Computed values

trigonal GaAlNAs (No. 156), external pressure of 9 GPa by PBEsol (remark: doubtful) => out-of-plane (c-axis) ρλ product 74.40 10⁻¹⁶ Ω m²
tetragonal Rb2HfBrI5 (No. 107) by PET-MAD-S 1.6 (machine-learned potential) => lowest optical phonon frequency at Γ (imaginary shown as negative) -28.11 1/cm
monoclinic Sr5CaAg4Zn2 (No. 12), external pressure of 4 GPa by r2SCAN => lowest optical phonon frequency at Γ (imaginary shown as negative) 33.76 1/cm
BN (Fmm2), +1.5% shear strain between [100] and [010] by evGW0@r2SCAN => calculated min. direct gap 6.688 eV; vs measured: BN (hexagonal (layered), P63/mmc): smallest direct gap = 6.42 eV (film, 300 K, photocurrent excitation spectroscopy)
Ti3Se5S (P31m) by r2SCAN+D3(BJ) => average DOS within approximately ±0.4 eV of the Fermi level 0.291 states/eV per atom, maximum zone-centre vibrational frequency of the computational cell 338.8 1/cm, E_mix (ref. TiSe2 and TiS2, both P-3m1) 0.774 meV/atom
trigonal Al2B2P3As (No. 156) by BEEF-vdW => Debye temperature ΘD from the average sound velocity 581.4 K
orthorhombic HfSnO4 (No. 31) by PBEsol => average volume per atom 10.1 Å³/atom
monoclinic Pb3S2Se (No. 15) by HISS+SOC => calculated VBM–CBM gap 0.39 eV
rhombohedral TiNiSi4 (No. 166), +0.75% uniaxial deformation along [11-20] by r2SCAN => average DOS within approximately ±0.2 eV of the Fermi level 0.326 states/eV per atom, total energy per atom referenced to zero strain 0.450 meV/atom, tension-positive uniaxial stress 1.276 GPa
GaAl3N2Sb2 (P3m1) by HSE06 => ΔEf -0.26 eV per atom
tetragonal BeZnSe2 (No. 115) by PBEsol+D3 => average volume per atom 19.1 Å³/atom
monoclinic CaMgAsN3 (No. 4) by PBEsol => hole effective mass (harmonic mean over directions) 2.373 m_e, Hill-averaged shear modulus GH 57.70 GPa, isotropic Young's modulus in the Voigt–Reuss–Hill (VRH) scheme 149.5 GPa, maximum zone-centre vibrational frequency of the computational cell 819.7 1/cm, E_mix (ref. Mg2AsN3 and Ca2AsN3, both Cmc21) -0.573 meV/atom, ν (Hill average) 0.296
tetragonal YRu2Ga2C (No. 123) by PBEsol => lowest optical phonon frequency at Γ (imaginary shown as negative) 102.1 1/cm
tetragonal MgAu2Al (No. 123) by AM05 => ΔEf -0.50 eV per atom
ZrGeO4 (Cmmm), +3% biaxial strain in the (001) plane, other dimensions held by DD-PBE0 => calculated VBM–CBM gap 3.28 eV
HfZr3Au2 (P4mm) by WC => average DOS within approximately ±0.2 eV of the Fermi level 0.518 states/eV per atom
monoclinic ZnCdSSe (No. 8), external pressure of 1 GPa by vdW-DF => average volume per atom 26.1 Å³/atom
monoclinic Fe5Ge (No. 12) by PBEsol+DMFT => calculated VBM–CBM gap 0.00 eV
tetragonal AlB3N4 (No. 115), external pressure of 6 GPa by PBEsol => calculated min. direct gap 3.317 eV
tetragonal Hf4TaW3Si4 (No. 121), -1.5% (001) biaxial strain by HISS (remark: doubtful) => average DOS within approximately ±0.4 eV of the Fermi level 0.333 states/eV per atom
tetragonal Ru5Ge2Si3 (No. 123) by rev-vdW-DF2 => average volume per atom 13.1 Å³/atom
orthorhombic Na2AgBr3 (No. 71) by PBEsol => Debye temperature ΘD from the average sound velocity 184.4 K
BaZnGa (P63/mmc) by r2SCAN => ρ_calc 5.257 g/cm^3, mean nearest-neighbor separation 2.894 Å, unit cell dimension a 4.387 Å, c lattice constant 10.33 Å, average nearest-neighbor distance at the 12-coordinate Ba site 3.617 Å
In2AlP3 (Cm) by PBEsol => average DOS within approximately ±0.2 eV of the Fermi level 0.355 states/eV per atom
monoclinic AsS2 (No. 12) by LDA => average volume per atom 21.0 Å³/atom
tetragonal Au2CdI4 (No. 121) by HSE06 => lowest optical phonon frequency at Γ (imaginary shown as negative) 11.05 1/cm
monoclinic VCrTi2Ta2C6 (No. 5) by AM05 (remark: doubtful: it includes the strain energy of another functional's geometry) => E_mix (ref. VTiTaC3 and CrTiTaC3, both Imm2) 2.200 meV/atom
Ta6MoRh (Cmmm) by r2SCAN => average DOS within approximately ±0.2 eV of the Fermi level 0.673 states/eV per atom
triclinic SnGe7Si4 (No. 1), -0.8% (001) biaxial strain by r2SCAN => unit cell dimension a 6.881 Å, cell length b 6.881 Å, c lattice constant 6.949 Å, ρ_calc 4.565 g/cm^3, mean nearest-neighbor separation 2.402 Å, smallest first-neighbour distance of tin 2.556 Å
rhombohedral Sc2PC (No. 166) by N12 => ΔEf -0.72 eV per atom
rhombohedral InGa3AlSb5 (No. 160), +2% (0001) biaxial strain by r2SCAN => unit cell dimension a 4.492 Å, c lattice constant 53.47 Å, ρ_calc 5.117 g/cm^3, mean nearest-neighbor separation 2.683 Å, smallest first-neighbour distance of aluminum 2.678 Å, first-shell Al bond distance (max.) 2.722 Å
chalcopyrite AgAlSe2, external pressure of 1.5 GPa by r2SCAN => (V − V0)/V0 -2.376 %